{"formula": "LiSiSe2", "sg": "#2", "xc": "DFT (r2SCAN)", "volume [Å³/atom]": 24}
{"formula": "AgSeO3", "sg": "#12", "xc": "vdW-DF-cx", "volume [Å³/atom]": 16}
{"formula": "B9C2N9", "sg": "#6", "xc": "r2SCAN+rVV10", "volume [Å³/atom]": 9}
{"formula": "CuPt2Rh", "sg": "#123", "xc": "DFT (r2SCAN)", "volume [Å³/atom]": 14}
{"formula": "Os2ReW", "sg": "#63", "xc": "DFT (r2SCAN)", "volume [Å³/atom]": 15}
{"formula": "Ni5OF8", "sg": "#2", "xc": "r2SCAN+U", "volume [Å³/atom]": 11}
{"formula": "BiNbO4", "sg": "C2/c", "xc": "DFT (r2SCAN)", "volume [Å³/atom]": 13, "experiment": "BiNbO4 (P-1): volume = 13.55 Å³/atom (diffraction)"}
{"formula": "BeLiSb", "sg": "#129", "xc": "DFT (r2SCAN)", "volume [Å³/atom]": 18, "experiment": "BeLiSb (P63mc): volume = 16.78 Å³/atom (diffraction)"}
{"formula": "Ta2Zn4O9", "sg": "#15", "xc": "DFT (r2SCAN)", "volume [Å³/atom]": 12}
{"formula": "Be6Pd6Ru24W12B12H", "sg": "#6", "case": "spin-restricted", "xc": "DFT (r2SCAN)", "volume [Å³/atom]": 12}
{"formula": "alpha-AlLiO2", "xc": "hybrid DFT (HSE06)", "volume [Å³/atom]": 8, "experiment": "AlLiO2 (P41212): volume = 10.52 Å³/atom (diffraction)"}
{"formula": "Cs4BeGa3Ti3O16As", "sg": "#1", "xc": "hybrid DFT (HSE06)", "volume [Å³/atom]": 18}